Simulation summary

At the MACE-MPA-0 (machine-learned potential) level, ScBP2 in P-3m1 (at 7.5 GPa) shows a mean atomic volume of 14.3 Å³ per atom. According to PET-OMat-S (machine-learned potential), Si6Ge5Sn in P3m1 (uniaxially strained by -1% along [0001]) has a mean atomic volume of 22.7 Å³ per atom. At the PET-OMAD-S (machine-learned potential) level, Nb3TiHf2N6 in P3m1 (uniaxially strained by -1.5% along [11-20]) shows a mean atomic volume of 10.5 Å³ per atom. According to DFT (PBEsol), Ti6ZrN7 in C2/m (+1.6% isotropic strain within the (001) plane) has a mean atomic volume of 9.9 Å³ per atom. At the rev-vdW-DF2 level, W2Mo2Se3Te5 in P3m1 shows a mean atomic volume of 23.5 Å³ per atom. According to PET-OMat-S (machine-learned potential), CrNiP2 in P-3m1 has a mean atomic volume of 12.6 Å³ per atom. At the DFT-LDA level, Ga2S3 (gallium(III) sulfide) in Imm2 (P = 4 GPa) shows a mean atomic volume of 18.9 Å³ per atom. Measurements on Ga2S3 (Cc) at ambient pressure find a volume of 21.34 Å³/atom (294 K, diffraction). According to DFT (PBEsol), tetragonal GeS2 in I-42d (-1% biaxial strain in the (110) plane) has a mean atomic volume of 23.1 Å³ per atom. As measured, unstrained GeS2 (I-42d) has a volume of 22.88 Å³/atom (diffraction). According to DFT (PBE), CoPdO2 delafossite has a mean atomic volume of 10.5 Å³ per atom. At the PET-MAD-S 1.6 (machine-learned potential) level, Al6GaPAs6 in Imm2 shows a mean atomic volume of 22.6 Å³ per atom. According to PET-OMAD-S (machine-learned potential), NbVLi2O6 in R-3 has a mean atomic volume of 9.8 Å³ per atom. According to PET-OMat-S (machine-learned potential), Os2KS6 in Fd-3m (P = 4 GPa) has a mean atomic volume of 23.0 Å³ per atom. According to SevenNet-l3i5 (machine-learned potential), CdZnO2 in P3m1 (-3% uniaxial strain along [0001]) has a mean atomic volume of 14.6 Å³ per atom. At the MACE-MPA-0 (machine-learned potential) level, CoPdNi2 in R3m shows a mean atomic volume of 12.3 Å³ per atom. According to DFT (PBE), CuZn in R-3m (+0.75% biaxial strain in the (0001) plane) has a mean atomic volume of 13.1 Å³ per atom. When unstrained CuZn (Pm-3m) is measured, the volume is 12.77 Å³/atom (diffraction). According to SevenNet-l3i5 (machine-learned potential), MnFe2Pt4Pd5 in Pmmm has a mean atomic volume of 14.9 Å³ per atom. At the r2SCAN meta-GGA level, SbFeO3 in R3m (uniaxially strained by -1.5% along [0001]) shows a mean atomic volume of 12.9 Å³ per atom. According to revPBE+D3(BJ), AlInPSb in Pmm2 has a mean atomic volume of 26.6 Å³ per atom. According to r2SCAN meta-GGA, Al4TaTi in Amm2 has a mean atomic volume of 15.8 Å³ per atom. At the PET-OMAD-S (machine-learned potential) level, HfAs in Fm-3m shows a mean atomic volume of 19.2 Å³ per atom. According to PET-MAD-S 1.6 (machine-learned potential), GaIn3N4 in P63mc has a mean atomic volume of 14.4 Å³ per atom. According to DFT (PBEsol), CaIrO3-type gallium oxide in Cmcm has a mean atomic volume of 9.3 Å³ per atom. As measured, Ga2O3 (C2/m) has a volume of 10.44 Å³/atom (273 K, diffraction). At the DFT (PBE) level, Co3Ir in Cmc21 (-0.8% isotropic strain within the (001) plane) shows a mean atomic volume of 11.8 Å³ per atom. At the DFT (PBEsol) level, Ta2Mo2Co11Ni in Amm2 (-1.5% biaxial strain in the (001) plane) shows a mean atomic volume of 11.1 Å³ per atom.